NbPd2Al (space group P4/mmm), at 8 GPa
functional: DFT (LDA)
mean atomic volume: 14.0 A^3/atom

LiZrCu4 (space group F-43m)
functional: PET-OMat-S (machine-learned potential)
mean atomic volume: 14.0 A^3/atom

KS8 (space group I-4m2)
functional: DFT-r2SCAN
mean atomic volume: 29.5 A^3/atom

HfPtSi (space group F-43m), -1% uniaxial strain along [001]
functional: DFT-r2SCAN
mean atomic volume: 18.5 A^3/atom
measured: unstrained HfPtSi (Pnma): volume 15.91 Å³/atom (diffraction)